DFT results

Crystal	Space group	System	Method	Result	expt.
Sr2NiPdB2N2	Pccm	-	r²SCAN	formation enthalpy -0.91 eV/atom	-
K2CoO3	Cmcm	-	r²SCAN	density 2.86 g/cm³; cohesion energy 3.96 eV/atom	-
Sr3Pt2Cu (001)	Pnma	-	r²SCAN	vacuum work function 2.87 eV	-
Co9Se6S2	Fm-3m	-	r²SCAN	maximum on-site magnetic moment 1.16 μB; saturation magnetisation μ_0M_s 0.00 T; modulus of the electron spin polarization P(EF) 0.00 %; energy of the lowest non-ferromagnetic order relative to the ferromagnetic state -25 meV per magnetic atom	-
Mn2CrSbO6	R32	-	r²SCAN+U	maximum on-site magnetic moment 4.07 μB; saturation magnetisation μ_0M_s 0.00 T; energy of the lowest non-ferromagnetic order relative to the ferromagnetic state -43 meV per magnetic atom	Mn2CrSbO6 (P21/c): ordered moment = 4.8 μB (for Mn, 2 K, neutron powder diffraction)
KLaSiO4	Pnma	-	HSE	formation enthalpy -3.01 eV/atom	-
RbMnN2	Cmce	-	r²SCAN	formation enthalpy -0.36 eV/atom	-
SrZnHf2O6	P-1	-	r²SCAN	formation enthalpy -3.20 eV/atom	-
Hg32Be7RhSe40	P-4	-	r²SCAN+rVV10	bulk modulus B 57 GPa	-
Re2Al	I4/mmm	H_i defect	r²SCAN	single-atom hydrogen binding energy in the host -0.71 eV; relaxation volume of one H interstitial 3.0 Å3; net spin moment change of the simulation cell after inserting one hydrogen atom 0.00 μB	-
Sr4Cu(AsO4)3	I-42d	-	r²SCAN	magnetic moment per atom 0.00 μB/atom	-
LaRuInH2	P63/mmc	(0001) surface	r²SCAN	E_surf 0.98 J/m^2	-